Calculated properties

With DFT-PBE, we obtain for CdSe (Fm$\bar{3}$m, cubic) (remark: without LO-TO splitting) a highest optical phonon frequency at Γ of 82 1/cm. In experiments on CdSe (P63mc), the zone-centre TO phonon is 20.6 meV (300 K).

Calculations on MoVAl (I4mm, tetragonal) with PET-OMat-S (machine-learned potential) (remark: without LO-TO splitting) yield a highest optical phonon frequency at Γ of 350 1/cm.

Calculations on zincochromite (ZnCr$_{2}$O$_{4}$) with MACE-MPA-0 (machine-learned potential) (remark: not the ground state; without LO-TO splitting) yield a highest optical phonon frequency at Γ of 610 1/cm. As measured, it has a highest zone-centre phonon of 692 cm⁻¹ (cubic spinel, single crystal, Raman scattering).

Calculations on KTaO3 (Pm-3m) (-1.5% uniaxial strain along [111]) with DFT-PBE (remark: without LO-TO splitting) yield a highest optical phonon frequency at Γ of 520 1/cm. Experiment gives unstrained KTaO3 (Pm-3m) a highest zone-centre phonon of 543 cm⁻¹ (powder, 300 K, infrared reflectivity).

With MACE-MPA-0 (machine-learned potential), we obtain for InGaB$_{2}$N$_{4}$ (Amm2, orthorhombic) (remark: without LO-TO splitting) a highest optical phonon frequency at Γ of 894 1/cm.

With Stillinger-Weber (force field), we obtain for ordered Hg$_{0.5}$Zn$_{0.5}$S (P3m1, trigonal) ((10$\bar{1}$0) in-plane biaxial strain of -1%) (remark: without LO-TO splitting) a highest optical phonon frequency at Γ of 457 1/cm.

Calculations on β-PdZn (P4/mmm, tetragonal) (+1.6% uniaxial deformation along [001], cell otherwise fixed) with rVV10 (remark: without LO-TO splitting) yield a highest optical phonon frequency at Γ of 185 1/cm.

Calculations on MoSSe (P$\bar{6}$m2, hexagonal) ((0001) in-plane biaxial strain of +0.75%) with SevenNet-0+D3(BJ) (machine-learned potential) (remark: without LO-TO splitting) yield a highest optical phonon frequency at Γ of 439 1/cm. Experiment gives MoSSe (Janus 2H-type monolayer, P3m1) a highest zone-centre phonon of 444 cm⁻¹ (monolayer, 10 K, Raman).

With DFT-PBEsol, we obtain for hexagonal-diamond Ge (P6$_{3}$/mmc, hexagonal) (+3.6% shear deformation between [11$\bar{2}$0] and [0001]) (remark: without LO-TO splitting) a highest optical phonon frequency at Γ of 288 1/cm. When unstrained Ge (4-layer polytype, P63/mmc) is measured, the highest zone-centre phonon is 299 cm⁻¹ (powder, Raman).

With MACE-MPA-0 (machine-learned potential), we obtain for LaYAl$_{2}$O$_{6}$ (P$\bar{3}$m1, trigonal) (remark: without LO-TO splitting) a highest optical phonon frequency at Γ of 840 1/cm.

With PET-MAD-S 1.6 (machine-learned potential), we obtain for Li2Ba2PAs (Pmm2) (remark: without LO-TO splitting) a highest optical phonon frequency at Γ of 362 1/cm.

With SevenNet-0 (machine-learned potential), we obtain for wurtzite InSb (remark: without LO-TO splitting) a highest optical phonon frequency at Γ of 154 1/cm. In experiments on InSb (zincblende, F-43m), the highest zone-centre phonon is 179.6 cm⁻¹ (300 K, polarized micro-Raman).